Computed values

Crystal, Space group, System, Method, Remark, Result, lab value
LiH2N, P-421m, -, LDA, doubtful: it relaxed to a cell whose proportions differ from the given one's by over 8%; without LO-TO splitting, top zone-centre optical mode 3135 1/cm, LiH2N (I-4): highest zone-centre phonon 3332 cm⁻¹ (asymmetric N-H stretch)
Ga1 Li1 Pd1 Zr1, "F-43m, #216", -, PET-OMAD-S+D3(BJ) (machine-learned potential), -, V/N 14.8 Å3/atom, -
Ag2 Cd1 Ge1 Se3 Te1, "Cm, #8", under biaxial strain of +1.6% in the (010) plane, HSE06, -, theoretical band gap 0.63 eV, -
Cs3 In2 O6 Tl1, "C2/m, #12", -, TM, -, "E_mix (ref. CsTlO2 and CsInO2, both R-3m) 0.304 meV per atom", -
Ag3Sb, Pmmn, -, GGA-PBEsol, -, E_form 0.02 eV per atom, formation enthalpy -0.5199 kJ/mol (powder)
ScInAl2N4, P2/m, -, PBEsol on HSE06 bands with spin–orbit coupling, -, "electron mobility averaged over all directions at 300 K 135.1 cm² V⁻¹ s⁻¹; mean mobility of electrons parallel to the strained plane at T = 300 K 133.4 cm² V⁻¹ s⁻¹; cross-plane electron mobility (normal to the strained plane, 300 K) 138.4 cm² V⁻¹ s⁻¹; 300 K hole mobility μp, avg. over crystal directions 86.66 cm² V⁻¹ s⁻¹; mean in-plane hole mobility at 300 K (plane of strain) 49.47 cm² V⁻¹ s⁻¹; hole mobility perpendicular to the strained plane at 300 K 161.0 cm² V⁻¹ s⁻¹", -
Mo1 Pt1 W2, "P4/mmm, #123", -, GGA-PBEsol, doubtful, mean magnitude of the group velocity on the Fermi surface 5.970 10⁵ m/s, -
Mg3Ir2RhAl3, P-62m, -, SG4, -, V/N 15.3 Å3/atom, -
Cr1 Se2, "Pa-3, #205", -, r²SCAN, -, E_form -0.59 eV per atom, -
AuGeAs2, C2/m, +2% biaxial strain in the (100) plane, HSE06, -, theoretical band gap 0.00 eV, -
Se1 Te3 Zn4, "Cmmm, #65", -, GGA-PBEsol, -, V/N 21.6 Å3/atom, -
As2 Ga4 In1 P3, "I-4m2, #119", -, PET-MAD-S 1.6 (machine-learned potential), -, E_form -0.45 eV per atom, -
In2 Mg1 Te4, "P-42m, #111", -, BLYP, -, single-crystal elastic constant C13 13.89 GPa; single-crystal elastic constant C33 28.71 GPa; single-crystal elastic constant C44 14.83 GPa; Voigt-Reuss-Hill Poisson ratio ν_VRH 0.254; longitudinal sound speed in the polycrystalline material 2.812 km/s; S-wave velocity of the polycrystalline material 1.616 km/s, -
Cu2GaBS4, I-4, +4.5% uniaxial strain along [100], PET-OMAD-S+D3(BJ) (machine-learned potential), -, V/N 15.7 Å3/atom, -
Ga3 Ti1 V2, "Cmmm, #65", -, HSE06, without LO-TO splitting, top zone-centre optical mode 322 1/cm, -
Ga1 Mn1 Sn1, "I4mm, #107", -, MACE-MPA-0 (machine-learned potential), not the ground state; doubtful: it relaxed to a cell whose proportions differ from the given one's by over 8%; without LO-TO splitting, top zone-centre optical mode 146 1/cm, -
Ag4 Cu1 Rh1, "I422, #97", in the unit cell of Mg4RhCu, GGA-PBEsol, -, mean NN distance 2.707 Å; Ag-site bond length averaged over the 15 nearest neighbours 3.125 Å, -
Mg1 N1 Zr3, "Pmmm, #47", "biaxially strained by -3.6% in the (100) plane, cell otherwise fixed", HSE06, without LO-TO splitting, top zone-centre optical mode 683 1/cm, -
PbB2SiO6, R-3, -, HSE06, -, electron band mass 1.38 m₀, -
As2 S2 Se1, "Pnnm, #58", -, GGA-PBEsol, -, E_form -0.06 eV per atom, -
Br1 Cl1 Cu1 Li4 N1, "Imm2, #44", under biaxial strain of -1% in the (010) plane, rMS-RPBEl, -, theoretical Eg^dir 1.460 eV, -
In1 Li1 Mg1 O3, "Imm2, #44", -, MACE-MPA-0+D3(BJ) (machine-learned potential), -, V/N 10.3 Å3/atom, -
Cr1 Ge4 V3 Zr4, "C2/m, #12", pressurized to 15 GPa, r²SCAN+rVV10, -, V/N 15.3 Å3/atom, -
Ag1 Ni1 Pb4, "P4/mmm, #123", -, LDA, -, N(E) within ~0.2 eV of EF 0.511 states/eV per atom, -